Y3Ru (Pnma); r2SCAN meta-GGA; theoretical density: 5.69 g/cc; energy relative to competing phases: -11 meV/atom; atomization energy per atom: 4.96 eV atom⁻¹; N(E_F): 0.65 per eV per atom
Bi2FeO6 (C2); r2SCAN meta-GGA; theoretical density: 8.10 g/cc; atomization energy per atom: 4.12 eV atom⁻¹
Ba4Si3O10 (Cmce); r²SCANh; calculated E_g^dir: 5.55 eV; theoretical density: 5.95 g/cc; energy relative to competing phases: 217 meV/atom
Ni2O(SO4) (C2/m); r²SCAN+U; shear modulus: 36 GPa; modulus of elasticity in tension: 93 GPa
AgCdGaS3 (Cm); r²SCAN+rVV10; incompressibility: 67 GPa
Ag2ZnGeTe4 (I-4); r2SCAN meta-GGA; theoretical density: 5.88 g/cc; energy relative to competing phases: -11 meV/atom; atomization energy per atom: 2.74 eV atom⁻¹
beta′-Ni2TiAl, (331)-oriented surface, spin-restricted; r2SCAN meta-GGA; surface energy: 2.2 J/m^2
MnIr2Al4 (R-3m), (01-12)-oriented surface; r2SCAN meta-GGA; surface energy: 1.8 J/m^2
Sr3Y4O9 (R3); r²SCAN+rVV10; theoretical density: 4.95 g/cc; energy relative to competing phases: 88 meV/atom; atomization energy per atom: 6.57 eV atom⁻¹
Sr2CuNiN2 (P2_1/c); r2SCAN meta-GGA; incompressibility: 74 GPa
CaCuO2 (Cmmm); r²SCAN+U; incompressibility: 127 GPa; vs lab value: CaCuO2 (P4/mmm): bulk modulus 96 GPa
KSrCeSbO6 (F-43m), (100)-oriented surface; r2SCAN meta-GGA; E_vac − E_VBM: 4.7 eV
MgPd3P2 (C2/m); r2SCAN meta-GGA; theoretical density: 7.06 g/cc; energy relative to competing phases: 85 meV/atom; atomization energy per atom: 4.01 eV atom⁻¹; N(E_F): 0.42 per eV per atom
CrMnSi2 (P2_1); r2SCAN meta-GGA; volume per atom: 12 Å³ per atom
Co5Al6 (Immm); r2SCAN meta-GGA (remark: the magnetic order is undecided); site magnetic moment (max.): 0.52 μ_B; magnetisation μ_0M: 0.00 T; magnitude of the spin polarisation P at the Fermi energy: 0.00 %; lowest energy among non-FM spin configurations, referenced to FM: -3 meV per magnetic atom
Fe2SiO4 (Pnma), u: 9.4, double counting: following, bands: pbesol, kelvin: 600; PBEsol+DMFT at 600 K with U = 9.4 eV; smaller of the magnetic-ion shares of the valence and conduction band edge states in DMFT, taken as 0 when no gap exists or a wide band sets it: 0.00 %